Simulation summary

1. AgAsF4 (space group Cmmm, #65): DFT-PBEsol calculated minimum direct band gap 1.908 eV
2. GeSb2SeTe3, sheet, -2.4% biaxial strain in its plane: PET-OMat-S (machine-learned potential) strain-induced change in total energy 6.090 meV per atom, mean normal membrane stress (tension positive) -1.951 N/m
3. TiSn3Se8 (space group C2/m), +2% biaxial strain in the (100) plane, other dimensions held: r2SCAN+D3(BJ) average DOS within approximately ±0.4 eV of the Fermi level 0.174 states/eV per atom, strain-induced change in total energy 8.125 meV per atom, mean in-plane stress σ∥ (positive = tensile) 2.547 GPa
4. BeCo2O3 (space group Imm2, #44), (001) in-plane biaxial strain of -1%: DFT-PBE calculated energy band gap 0.3 eV
5. HfTaC2 (space group Cm, #8), (001) in-plane biaxial strain of -3%: DFT (LDA) average DOS within approximately ±0.4 eV of the Fermi level 0.254 states/eV per atom
6. alpha-titanium monoxide: MACE-MPA-0 (machine-learned potential) volume per atom 11 A^3/atom [experiment: volume = 10.80 Å³/atom (diffraction)]
7. silicon carbide (space group P3m1, #156), at 3 GPa: EDIP (force field) volume per atom 10 A^3/atom [experiment: SiC (R3m) at ambient pressure: volume = 10.33 Å³/atom (diffraction)]
8. InGaSe2, 2D sheet: PW91 average electron effective mass 0.17 m_0
9. ZrTiSi4 (space group Pmmn), +3% biaxial strain in the (010) plane: SevenNet-0 (machine-learned potential) volume per atom 16 A^3/atom
10. fluorite thorium dioxide, [001], [110] shear strain component = +5.4%: vdW-DF-cx strain-induced change in total energy 10.30 meV per atom, shear stress component 4.218 GPa
11. In2Ga3AlP6 (space group Cm, #8): PET-OMat-S (machine-learned potential) (remark: without LO-TO splitting) highest optical phonon frequency at Γ 413 cm-1
12. Eu2STe (space group P4/mmm): TPSS largest local magnetic moment (spin contribution) 6.509 μ_B
13. FeCo3 (space group Pmmm, #47), uniaxial strain ∥ [010]: +1%: EAM (force field) volume per atom 11 A^3/atom
14. KLaSn2O6 (space group P4/mmm): MACE-MPA-0 (machine-learned potential) (remark: without LO-TO splitting) highest optical phonon frequency at Γ 704 cm-1
15. potassium tetrafluoronickelate(II) (space group I4/mmm, #139), [100], [001] shear strain component = +4.5%: PBE+U net magnetic moment μ 0.0 Bohr magnetons per atom
16. CoNi3Si2 (space group P2_1/m, #11), (001) plane strained biaxially by +3.6%, remaining dimensions unchanged: PET-OMat-S (machine-learned potential) strain-induced change in total energy 35.47 meV per atom, mean in-plane stress σ∥ (positive = tensile) 13.19 GPa